First-principles data

Compound, Symmetry, System, Theory, Theoretical band-gap energy [eV], expt.
GeSiN2O, P21, +3% biaxial strain in the (100) plane, GLLB-SC, 5.29, -
hcp Re, P63/mmc, +3% biaxial strain in the (11-20) plane, DFT (PBE), 0.00, "unstrained Re (P63/mmc): band gap = 0 eV (a metal, no gap)"
Nb4C2PS, #187, "(0001) plane strained biaxially by +2.4%, remaining dimensions unchanged", PW91, 0.00, -
Al4TeSeS2, #156, 1.5 GPa, GW (G0W0 from PBE), 1.22, -
α-PbO2-type SnO2, Pbcn, -1% biaxial strain in the (010) plane, r2SCAN meta-GGA, 2.11, "SnO2 (Pbcn): band gap = 3.74 eV (film, optical transmission)"
Pb3Sn2ZnS6, #99, 1 GPa, HSEsol, 0.49, -
defect chalcopyrite ZnGa2S4, -, "(001) biaxial strain, ε = -1%", HSE06@PBE, 3.49, -
CuInPCl, I212121, +2% biaxial strain in the (001) plane, PBE+D3(BJ), 0.46, -